Within DFT-LDA, CaZrO2I2 in P4mm is found to have a calculated minimum direct energy gap of 2.166 eV.
Within HSE06@PBE, S1 Se1 Zn2 in #156 (+0.5% strain applied along the [0001] axis) is found to have a calculated minimum direct energy gap of 2.463 eV.
Within r2SCAN+rVV10, Mo1 S1 Se7 W3 in #156 ((0001) plane strained biaxially by +1%) is found to have a calculated minimum direct energy gap of 1.158 eV.
Within r²SCAN, C8 Ge1 Si7 in #160 ((0001) plane strained biaxially by +0.8%) is found to have a calculated minimum direct energy gap of 3.188 eV.
Ge1 Mg2 N4 Sn1 in #7 (under uniaxial strain of +2% in the [001] direction, other dimensions fixed) was studied in HSE06@PBE, where its calculated minimum direct energy gap equals 2.876 eV.
Bi1 F2 I2 Na1 in #99 was studied in PBE0, where its calculated minimum direct energy gap equals 2.993 eV.
In8 S1 Se6 Te1 in #160 ((0001)-plane biaxial strain: -3%, cell clamped out of plane) was studied in PBEsol+D3(BJ), where its calculated minimum direct energy gap equals 0.699 eV.
F6 O4 Pb1 Zr3 in #225 (P = 16 GPa) was studied in r²SCAN, where its calculated minimum direct energy gap equals 3.833 eV.
Within GGA-PBE, α-quartz silicon(IV) oxide ((11-20)-plane biaxial strain: +1.5%, cell clamped out of plane) is found to have a calculated minimum direct energy gap of 6.122 eV. Measurements on unstrained SiO2 (P42/mnm) find an optical gap of 8.75 eV (single crystal, 290 K, optical absorption threshold).
thallium monochloride (TlCl) in #221 was studied in HSE06@PBE, where its calculated minimum direct energy gap equals 2.572 eV. As measured, it has a smallest direct gap of 3.42 eV.
O1 Te2 Y2 in #187 was studied in GGA-PBEsol, where its calculated minimum direct energy gap equals 0.816 eV.
Within revTPSS, Al1 In1 Sb2 in #115 ((110) plane strained biaxially by -1%) is found to have a calculated minimum direct energy gap of 0.736 eV.
strontium dioxide (SrO2) in #65 (P = 4 GPa) was studied in HSE, where its calculated minimum direct energy gap equals 4.836 eV.
Within optB88-vdW, Mg3 O8 Zn5 in #6 (Pm-ordered, unlike-pair fraction 54%) is found to have a calculated minimum direct energy gap of 1.799 eV.
Within HSE06@PBE, InAlP2 in P-4m2 (+1.6% uniaxial strain along [001]) is found to have a calculated minimum direct energy gap of 2.475 eV. In experiments on Al0.5In0.5P (alloy, F-43m), the smallest direct gap is 2.69 eV (film, 5 K).
GaAlAs2 in Cm was studied in DFT-LDA, where its calculated minimum direct energy gap equals 0.768 eV.
A sheet of Ge1 Sb2 Se2 Te2 (uniaxially strained in-plane by -1%, normal to a shortest lattice vector) was studied in HSE06@PBE, where its calculated minimum direct energy gap equals 1.036 eV.
Within DFT-LDA, Al1 Ga2 Sb3 in #6 (+1% strain applied along the [001] axis) is found to have a calculated minimum direct energy gap of 0.162 eV.
magnesium hafnate (MgHfO3) in #12 was studied in B3LYP, where its calculated minimum direct energy gap equals 5.924 eV.
Within B3LYP, La2 Lu1 O6 Y1 in #156 ((0001)-plane biaxial strain: -2.25%, cell clamped out of plane) is found to have a calculated minimum direct energy gap of 6.284 eV.
Within HSE, zinc-blende GaSb in F-43m (on the lattice of AlSb) is found to have a calculated minimum direct energy gap of 0.252 eV. When unstrained GaSb (sphalerite, F-43m) is measured, the band gap is 0.7 eV.
Within optB86b-vdW, HfTiO4 in I41md is found to have a calculated minimum direct energy gap of 2.478 eV.
Within GGA-PBEsol, hexagonal trirubidium antimonide in #194 (remark: doubtful: the gap is so narrow that the bands may be crossed or inverted) is found to have a calculated minimum direct energy gap of 0.244 eV. Experiment gives Rb3Sb (β, Fm-3m) a band gap of 1.0 eV.
Within optB86b-vdW, a sheet of Pt1 S4 Se4 Sn2 Zr1 is found to have a calculated minimum direct energy gap of 0.654 eV.
BiSbSTe2 in R3m (+2% biaxial strain in the (0001) plane) was studied in PBEsol+D3(BJ), where its calculated minimum direct energy gap equals 0.183 eV.
Mo1 O6 W1 in #85 was studied in TPSS, where its calculated minimum direct energy gap equals 0.495 eV.
Within GGA-PBEsol, Zn4SSeTe2 in P3m1 is found to have a calculated minimum direct energy gap of 0.412 eV.
A sheet of Al1 H1 O2 (uniaxially strained in-plane by +2.4%, normal to a shortest lattice vector) was studied in HSEsol (remark: doubtful: the run may have ended in a false, metastable or unconverged electronic or spin state), where its calculated minimum direct energy gap equals 5.895 eV.
Within GGA-PBEsol, arsenious oxide (As2O3) in #56 is found to have a calculated minimum direct energy gap of 2.883 eV. As measured, As2O3 (monoclinic, P21/c) has a band gap of 4.0 eV.
Within GGA-PBE, Ge1 Ru2 Si1 in #4 (+0.75% strain applied along the [010] axis) (remark: doubtful: the gap is so narrow that the bands may be crossed or inverted) is found to have a calculated minimum direct energy gap of 0.280 eV. As measured, unstrained RuSi0.5Ge0.5 (alloy, P213) has a band gap of 0.2 eV (electrical transport).
Within GGA-PBE, As1 Ba1 In1 in #156 is found to have a calculated minimum direct energy gap of 0.791 eV.
Pb3 S2 Se3 Sn2 in #160 ((001)-plane biaxial strain: +3%, cell clamped out of plane) was studied in GGA-PBE, where its calculated minimum direct energy gap equals 0.375 eV.